DFT results

- Mg5CdS6 (C2/m), (10-1) surface: DFT (r2SCAN) surface energy 0.47 J/m²
- TiV2Tc2Co (Cmmm): DFT (r2SCAN) formation energy -0.38 eV per atom
- VWNiPt3 (Pmm2): DFT (r2SCAN) formation energy -0.42 eV per atom
- ZnIn2GeN4 (I-42m): DFT (r2SCAN) density 6.57 g/cm³, energy above competing phases 47 meV/atom, cohesive energy 3.83 eV/atom
- ilmenite cadmium titanium oxide: hybrid DFT (HSE06) computed band gap 4.66 eV; vs measured: CdTiO3 (R-3): band gap 3.98 eV (film, 125.07 nm, UV-Vis transmission)
- Li2MgCdAl2P4 (I-4): DFT (r2SCAN) formation energy -0.69 eV per atom
- FeRhSn (F-43m): DFT (r2SCAN) magnetic moment 1.01 μB per atom
- HfFeCo2 (P4/mmm): DFT (r2SCAN) volume 13.7 Å³ per atom
- PbPtI6 (C2/c): r²SCAN+rVV10 volume 37.6 Å³ per atom
- LiCa7Mg16F48 (P2): r²SCAN0 (remark: the magnetic order is undecided) largest atomic moment 0.49 μB, magnetisation 0.01 T
- LaDyAl2O6(10-14) (R32): DFT (r2SCAN) surface energy 1.50 J/m²
- brucite Mg(OH)2 (P-3m1): r²SCAN+rVV10 exfoliation energy 35.2 meV/Å², exfoliation energy without the dispersion term 21.5 meV/Å²
- Ti3B8O6N8 (P-3): hybrid DFT (HSE06) computed least direct gap 2.17 eV
- BaW28Al6Ge2B32 (Cmmm): DFT (r2SCAN) magnetic moment 0.00 μB per atom
- NiCu5Ge2(112) (P4/mmm), slab: large: RPBE adsorption energy of H by RPBE -0.31 eV, adsorption energy of S by RPBE -0.99 eV, adsorption energy of H less that of S by RPBE 0.68 eV
- Zr24SbO47 (P1): DFT (r2SCAN) density 5.89 g/cm³, cohesive energy 7.37 eV/atom